Simulation summary

Calculations on Al2NP (space group No. 156) with DFT-PBEsol yield a cell volume per atom of 15.0 Å^3/atom.
Calculations on YFeNi2Pt2 (space group No. 38) with SevenNet-0 (machine-learned potential) yield a cell volume per atom of 15.9 Å^3/atom.
With DFT-PBEsol, we obtain for Cs3RbH4 (space group No. 221) a cell volume per atom of 29.6 Å^3/atom.
Calculations on Ta2TiC3 (space group C2/m) with DFT-PBEsol yield a cell volume per atom of 10.6 Å^3/atom.
Calculations on Hg2ZnSTe2 (space group No. 44) with SevenNet-0 (machine-learned potential) yield a cell volume per atom of 30.9 Å^3/atom.
With PET-OMat-S (machine-learned potential), we obtain for Ta2Nb2C3 (space group No. 8) a cell volume per atom of 12.6 Å^3/atom.
With SevenNet-l3i5 (machine-learned potential), we obtain for MgGe3O4 (space group No. 11) a cell volume per atom of 13.5 Å^3/atom.
Calculations on CaC2-type lutetium dicarbide (space group No. 139) with DFT-PBEsol yield a cell volume per atom of 12.3 Å^3/atom.
Calculations on Al4P3As (space group No. 8) with PET-OMat-S (machine-learned potential) yield a cell volume per atom of 21.5 Å^3/atom.
With DFT-r2SCAN, we obtain for Hf3ZrO8 (space group No. 111) a cell volume per atom of 11.0 Å^3/atom.
Calculations on Ti2CN (space group Pmmn) with PET-OMAD-S (machine-learned potential) yield a cell volume per atom of 9.6 Å^3/atom.
With DFT-r2SCAN, we obtain for wurtzite cadmium(II) telluride (space group No. 186) a cell volume per atom of 35.3 Å^3/atom. In experiments on CdTe (F-43m), the volume is 34.01 Å³/atom (diffraction).
Calculations on CsSnBr3 (space group R-3m) with DFT-PBE yield a cell volume per atom of 40.9 Å^3/atom.
Calculations on Li2AgGe (space group Fm-3m) with PET-OMat-S (machine-learned potential) yield a cell volume per atom of 15.3 Å^3/atom. In the lab, Li2AgGe (R-3m) shows a volume of 15.20 Å³/atom (150 K, diffraction).
With DFT-PBEsol, we obtain for CaSrF4 (space group No. 166) a cell volume per atom of 14.6 Å^3/atom.
With MACE-MPA-0 (machine-learned potential), we obtain for YRe2SiC (space group No. 63) a cell volume per atom of 15.7 Å^3/atom.
Calculations on CaMn2Ge2 (space group No. 139) with DFT-PBEsol yield a cell volume per atom of 16.8 Å^3/atom. In experiments on it, the volume is 18.92 Å³/atom (diffraction).
Calculations on hafnium titanate (space group No. 4) with MACE-MPA-0 (machine-learned potential) yield a cell volume per atom of 10.8 Å^3/atom.
Calculations on Ba3SrZr4O12 (space group No. 6) with DFT-PBE yield a cell volume per atom of 15.0 Å^3/atom.
Calculations on ZrSiC2 (space group R3m) with SevenNet-l3i5 (machine-learned potential) yield a cell volume per atom of 13.9 Å^3/atom.
Calculations on Pb4Te3S (space group Pm-3m) with rev-vdW-DF2 yield a cell volume per atom of 34.1 Å^3/atom.
With DFT-PBEsol, we obtain for InGa2Sb3 (space group No. 119) a cell volume per atom of 30.6 Å^3/atom.
With DFT-PBEsol, we obtain for Fe2SeO6 (space group No. 136) (remark: not the ground state) a cell volume per atom of 9.3 Å^3/atom.
Calculations on gahnite (zinc aluminate) with MACE-MPA-0+D3(BJ) (machine-learned potential) yield a cell volume per atom of 9.6 Å^3/atom. Measurements on it find a volume of 9.44 Å³/atom (diffraction).